DFT results

With PBEsol, we obtain for PTe (space group I4/mmm) a DOS near EF (about ±0.2 eV) of 0.374 states/eV per atom and an avg. Fermi velocity vF of 10.66 10⁵ m/s.

Calculations on ordered MoOI₃.₅Br₀.₅ (space group P1) with r2SCAN+rVV10 yield a ΔEf of -0.9 eV atom⁻¹.

With PBEsol+DMFT, we obtain for ordered NbGa₀.₅Al₁.₅ (space group R-3m) (on the lattice of Hf2GaAl3) a largest long-lived d-shell local moment in the paramagnetic state of 0.153 μ_B, a largest equal-time local magnetic moment of any d shell of 1.772 μ_B and an effective mass enhancement of 1.116.

Calculations on Cd3NCl2I (space group Pm) with DD-r2SCANH yield a calculated band gap Eg of 2.6 eV.

Calculations on ordered Mg₀.₂₅Cd₀.₂₅Zn₀.₅Se₀.₇₅S₀.₂₅ (space group Cm) with PBEsol yield a mean high-frequency relative permittivity of 6.421 and a polarization-averaged long-wavelength refractive index of 2.534.

Calculations on ordered ThNBr₀.₂₅Cl₀.₇₅ (space group I4mm) with HSE06 yield a calculated band gap Eg of 3.7 eV.

Calculations on NbCd₃ (space group Pm-3m) with MACE-MPA-0 (machine-learned potential) yield a mean atomic volume of 20 A^3/atom. Experimentally, it has a volume of 18.72 Å³/atom (diffraction).

Calculations on SrPdMnSiGe (space group C2) with optB86b-vdW (remark: doubtful: it includes the strain energy of another functional's geometry) yield an alloy formation enthalpy from the I-4m2 parent compounds SrPdMnGe₂ and SrPdMnSi₂ of 0.842 meV atom⁻¹.

Calculations on β-V2O5 (space group P21/m) (+2.4% biaxial strain in the (001) plane, other dimensions held) with rVV10 (remark: without LO-TO splitting) yield a top zone-centre optical mode of 1037 cm⁻¹. In the lab, unstrained V2O5 (P21/m) shows a highest zone-centre phonon of 1017 cm⁻¹ (powder, Raman spectroscopy).

With r2SCAN, we obtain for Lu₂AsBi (space group R-3m) (+2.4% biaxial strain in the (0001) plane) a calculated band gap Eg of 0.0 eV.

With r2SCAN, we obtain for TaMoVCrC2 (space group P4mm) (+2% uniaxial strain along [110]) a DOS near EF (about ±0.2 eV) of 0.499 states/eV per atom, an elastic strain energy of 7.650 meV atom⁻¹ and a uniaxial stress (+ tensile, − compressive) of 10.51 GPa.

With AM05, we obtain for KRbRuO₂Cl₄ (space group I-4m2) (remark: doubtful) an electron band mass of 8.55 m₀.

With PBEsol, we obtain for Ga2In2TeS3Se2 (space group P1) a bulk modulus B0 of 27 GPa.

With MACE-MPA-0+D3(BJ) (machine-learned potential), we obtain for Sb4O4SeS (space group Pm) a mean atomic volume of 21 A^3/atom.

Calculations on BeZnSnSiP4 (space group I-4) with LDA yield a harmonic mean of the directional hole effective masses of 0.234 m₀.

Calculations on Zr₃AuZn₂ (space group P4/mmm) with r2SCAN (remark: without LO-TO splitting) yield a top zone-centre optical mode of 184 cm⁻¹.

Calculations on Ca₄NSbTe (space group Cmcm) with SOGGA11 yield an electron band mass of 0.29 m₀.

With PBEsol, we obtain for ordered Sn₀.₇₅Ge₀.₂₅O₂ (space group P-4m2) (at 2.5 GPa) a frequency of the lowest Γ-point optical mode (negative values denote imaginary frequencies) of 50.13 cm⁻¹.

With PET-OMat-S (machine-learned potential), we obtain for InAl4N4Sb (space group R3m) a ΔEf of -0.8 eV atom⁻¹.

With vdW-DF3-opt1, we obtain for wurtzite-kesterite CZSiS (+2% uniaxial strain along [100]) a mean atomic volume of 18 A^3/atom. As measured, unstrained Cu2ZnSiS4 (Pmn21) has a volume of 18.26 Å³/atom (296 K, diffraction).

Calculations on SrCaO2 (space group I41/amd) with PBEsol yield a vt (polycrystal) of 3.926 km/s and a θD from elastic constants of 522.6 K.

Calculations on RbNaZn2P2 (space group P-3m1) with PET-OMat-S (machine-learned potential) yield a shear modulus (VRH average) of 26.77 GPa, a Hill Young's modulus EH of 65.43 GPa, an elastic stiffness constant C11 of 120.5 GPa, an elastic stiffness constant C12 of 34.86 GPa, an elastic stiffness constant C13 of 9.94 GPa and an elastic stiffness constant C33 of 47.77 GPa.

Calculations on Cs4AgI3 (space group Cmmm) with vdW-DF3-opt1 yield a mean atomic volume of 54 A^3/atom.

With vdW-DF2, we obtain for ordered LiIn₀.₅Al₀.₅Se₁.₅S₀.₅ (space group P1) a ΔEf of -1.2 eV atom⁻¹.